rhombohedral Na4RaP2 in R-3m, No. 166, uniaxially strained by -1% along [1-100] by N12-SX → cell volume per atom 25.4 Å³/atom
monoclinic Y3LuGa3B in Cm, No. 8 by SG4 → cell volume per atom 21.1 Å³/atom
tetragonal Au2AgIn in I4/mmm, No. 139 by GGA-PBEsol → cell volume per atom 17.8 Å³/atom
orthorhombic AlB2P2As in Imm2, No. 44, pressurized to 2.5 GPa by r²SCAN → cell volume per atom 14.7 Å³/atom
NaBeSb in P4/nmm by r²SCANh → cell volume per atom 21.2 Å³/atom; vs observed: NaBeSb (P63/mmc): volume = 23.10 Å³/atom (diffraction)
CuNbO3 in C2/m, +1.5% biaxial strain in the (100) plane by GGA-PBEsol → cell volume per atom 14.1 Å³/atom; vs observed: unstrained CuNbO3 (C2/m): volume = 13.54 Å³/atom (diffraction)
MgY2S3 in P-3m1 by r²SCAN → cell volume per atom 20.1 Å³/atom
tetragonal Mg2In in I4/mmm, No. 139 by PET-MAD-S 1.6 (machine-learned potential) → cell volume per atom 22.7 Å³/atom
hexagonal TiNiP in P-6m2, No. 187 by rSCAN → cell volume per atom 13.0 Å³/atom
Rb2AuBr in P4/mmm by BEEF-vdW → cell volume per atom 39.0 Å³/atom
tetragonal AlNiCu4 in P4/mmm, No. 123 by HSEsol+SOC → cell volume per atom 11.6 Å³/atom
LiNbO3-type ZnSnO3 in R3c, +2.25% uniaxial strain along [0001] by r²SCAN → cell volume per atom 11.4 Å³/atom